- ordered W0.25Mo0.75O3 [Pm, no. 6], uniaxial [100] strain of +0.75%: rVV10 calculated electronic band gap 1.6 eV
- As2Ga2In2PSb [Pmm2, no. 25]: revPBE+D3(BJ) volume 26 Å^3/atom
- Mo3ReS5Se3 [P3m1, no. 156], biaxially strained by -0.8% in the (0001) plane: PBE+D3(BJ) calculated electronic band gap 0.0 eV
- SnGeO4 [P21212]: GGA-PBEsol calculated minimum direct band gap 0.989 eV
- α-quartz germanium oxide [P3221, no. 154]: GGA-PBEsol (remark: without LO-TO splitting) highest-frequency Γ mode without LO–TO splitting 902 cm-1; vs expt.: highest zone-centre phonon 960 cm⁻¹ (Raman)
- defect chalcopyrite zinc selenogallate, (001) in-plane biaxial strain of +3%, no out-of-plane cell relaxation: GLLB-SC electron band mass 0.16 m_0
- Ag2In [P63/mmc]: GGA-PBE N(E) within ~0.2 eV of E_F 0.226 states/eV per atom
- Ca2Ge4HfMg2Sc [Amm2, no. 38], biaxially strained by -0.8% in the (001) plane: PBEsol+SOC N(E) within ~0.2 eV of E_F 0.367 states/eV per atom
- CuLi2NaSe4Ti [P-42m, no. 111], (001) in-plane biaxial strain of -3%, no out-of-plane cell relaxation: GGA-PBE (remark: doubtful) reciprocal of the direction-averaged inverse hole effective mass 1.463 m_0
- Fe2PtCo [Pmmm]: r2SCAN+rVV10 net magnetic moment μ 2.0 μB per atom
- BiO2Pb [P63/mmc, no. 194]: MACE-MPA-0 (machine-learned potential) E_f -1.0 eV per atom
- N3Nb2Ta [Amm2, no. 38], uniaxial [010] strain of +4.5%: GGA-PBE N(E) within ~0.2 eV of E_F 0.078 states/eV per atom
- SSeTe2Zn4 [Amm2, no. 38]: GGA-PBEsol E_f -0.5 eV per atom
- Al3AsP2 [Imm2, no. 44], biaxially strained by +0.8% in the (001) plane: GW (G₀W₀@PBE) calculated electronic band gap 2.1 eV
- CoHfSi [F-43m, no. 216]: GGA-PBEsol volume 16 Å^3/atom
- CdSnTe2, nanosheet: r²SCAN (remark: doubtful) electron affinity χ 4.0 eV
- ordered Ga0.8Al0.2P [I-4m2, no. 119]: GGA-PBEsol (remark: doubtful: it includes the strain energy of another functional's geometry) E_f -0.4 eV per atom
- 8H-zinc(II) sulfide, (0001) in-plane biaxial strain of -4.5%, no out-of-plane cell relaxation: GGA-PBEsol (remark: without LO-TO splitting) highest-frequency Γ mode without LO–TO splitting 383 cm-1; vs expt.: unstrained ZnS (F-43m): highest zone-centre phonon 278 cm⁻¹ (at 16 K, by Raman scattering)
- Al2PtRh [P4/mmm, no. 123]: PET-OMat-S (machine-learned potential) volume 14 Å^3/atom
- dimagnesium plumbide [Fm-3m, no. 225]: GGA-PBE lowest zone-centre optic mode frequency (negative when imaginary) 164.2 cm-1
- AlCu2InO4 [P-3m1, no. 164], using the Cu2GaAlO4 cell parameters: GW (G₀W₀@PBE) calculated electronic band gap 1.9 eV
- AuGa3 [Amm2, no. 38]: MACE-MPA-0 (machine-learned potential) E_f -0.1 eV per atom
- LaAu3SiAl [P2/m], -1.5% uniaxial strain along [100]: optB88-vdW volume 20 Å^3/atom
- KLaO3Pd [C2/m, no. 12], (010) in-plane biaxial strain of +1.6%, no out-of-plane cell relaxation: optB88-vdW calculated minimum direct band gap 0.849 eV